Within SevenNet-l3i5 (machine-learned potential), Hg4TeO7 (space group F-43m) is found to have an energy of formation of -0.3 eV per atom.

Within WC, rock-salt cerium monosulfide (on the lattice of LaS) is found to have a mean Fermi velocity of 1.162 10⁵ m/s and a largest spin moment on one atom of 0.708 μB. In the lab, unstrained CeS (Fm-3m) shows an ordered moment of 0.57 μB (for Ce).

Within vdW-DF-cx, Pd2AuAg (space group C2/m) (at 5 GPa) is found to have a volume of 15 Å³ per atom.

Within PBE, Ti2CN (space group P4/mmm) (on the lattice of Zr2CN) is found to have a bulk modulus of 76 GPa.

Within PBEsol, GeSi3 (space group C2/m, no. 12) (at 4 GPa) (remark: without LO-TO splitting) is found to have a top optical phonon of 524 cm⁻¹. When Si0.75Ge0.25 (diamond-type random alloy, Fd-3m) is measured, the highest zone-centre phonon is 502 cm⁻¹ (film, 300 K, Raman scattering).

SbGa4PAs4 (space group Cm, no. 8) was studied in GFN1-xTB (tight binding), where its volume equals 24 Å³ per atom.

Within LDA, 1T-tin diselenide (+1% biaxial strain in the (0001) plane) is found to have a volume of 25 Å³ per atom. Measurements on unstrained SnSe2 (P-3m1) find a volume of 25.64 Å³/atom (diffraction).

HfSi3O8 (space group C2, no. 5) (+1.6% uniaxial strain along [001], other dimensions held) was studied in PBE, where its energy relative to the unstrained cell equals 0.305 meV/atom and its uniaxial stress, positive in tension equals 0.607 GPa.

CdNiV3O10 (space group C2/m, no. 12) was studied in r2SCAN, where its largest spin moment on one atom equals 1.100 μB.

Within PBEsol, tungsten trisulfide (space group P6/mmm, no. 191) is found to have a volume of 27 Å³ per atom.

Zn5S4Te (space group I-4m2, no. 119) was studied in PET-OMat-S (machine-learned potential), where its bulk modulus equals 62 GPa.

MoNiSi4 (space group R-3m, no. 166) (at 2.5 GPa) was studied in WC, where its calculated band gap equals 0.0 eV.